tetragonal La4310; PBEsol; unit-cell edge length a: 3.794 Å; c lattice constant: 27.51 Å; mass density: 7.477 g/cm³; mean NN distance: 2.065 Å; vs lab value: a = 3.843, c = 27.942 Å (single crystal, 301.15 K, single-crystal X-ray diffraction); La4Ni3O10 (Fmmm): density = 7.16 g/cm³ (powder, 298 K, from literature cell parameters, X-ray density)
Fe4Co in Fmmm, -2% uniaxial strain along [010]; PBE; unit-cell edge length a: 2.868 Å; unit-cell parameter b: 3.939 Å; c lattice constant: 20.16 Å; mass density: 8.235 g/cm³; mean NN distance: 2.436 Å; minimum first-shell coordination distance d<sub>min</sub> of Co: 2.436 Å
cubic Mo<sub>4</sub>GaSe<sub>8</sub>; PBEsol; unit-cell edge length a: 10.12 Å; mass density: 6.947 g/cm³; mean NN distance: 2.442 Å; minimum first-shell coordination distance d<sub>min</sub> of Se: 2.419 Å; distance from Se to its farthest first-shell neighbor: 2.703 Å; vs lab value: a = 10.178 Å (300 K, diffraction)
CuGaPCl in I2<sub>1</sub>2<sub>1</sub>2<sub>1</sub>; PBEsol; unit-cell edge length a: 5.506 Å; unit-cell parameter b: 5.630 Å; c lattice constant: 10.38 Å; mass density: 4.123 g/cm³; mean NN distance: 2.289 Å; minimum first-shell coordination distance d<sub>min</sub> of Cu: 2.200 Å
CuHgMnF6 in P-31c; PBE+U; unit-cell edge length a: 5.502 Å; c lattice constant: 9.815 Å
Sr<sub>2</sub>V<sub>2</sub>Ir<sub>4</sub>Ge<sub>3</sub> in Cmcm; PBE; unit-cell edge length a: 10.29 Å; unit-cell parameter b: 7.582 Å; c lattice constant: 11.46 Å
vacancy-ordered double perovskite cesium tin(IV) chloride; PBE; unit-cell edge length a: 10.76 Å; mass density: 3.184 g/cm³; mean NN distance: 2.775 Å; minimum first-shell coordination distance d<sub>min</sub> of Cs: 3.810 Å; distance from Cs to its farthest first-shell neighbor: 3.810 Å; vs lab value: a = 10.392 Å (synchrotron powder X-ray diffraction)
Ba2TiSnO6 in Fm-3m; PBE; unit-cell edge length a: 8.198 Å; mass density: 6.478 g/cm³; mean NN distance: 2.187 Å
HfNF in F-43m; PBEsol; unit-cell edge length a: 5.121 Å; mass density: 10.46 g/cm³; mean NN distance: 2.217 Å
NbBi2O6 in Pbca, at 10 GPa; r²SCAN; unit-cell edge length a: 5.320 Å; unit-cell parameter b: 5.220 Å; c lattice constant: 15.77 Å; mass density: 9.202 g/cm³; mean NN distance: 2.085 Å; minimum first-shell coordination distance d<sub>min</sub> of Bi: 2.251 Å; vs lab value: NbBi2O6 (Pbca): a = 5.426, b = 16.656, c = 5.428 Å (295 K, diffraction, on the paper's own axes)
AlNbRu6 in P4/mmm; r²SCAN; unit-cell edge length a: 3.859 Å; c lattice constant: 7.599 Å; mass density: 10.65 g/cm³; mean NN distance: 2.688 Å; minimum first-shell coordination distance d<sub>min</sub> of Nb: 2.729 Å; distance from Nb to its farthest first-shell neighbor: 2.741 Å
MnCoPt3Ni3 in P-4m2; LDA; unit-cell edge length a: 3.621 Å; c lattice constant: 7.366 Å; mass density: 15.05 g/cm³; mean NN distance: 2.542 Å; minimum first-shell coordination distance d<sub>min</sub> of Co: 2.560 Å; distance from Co to its farthest first-shell neighbor: 2.639 Å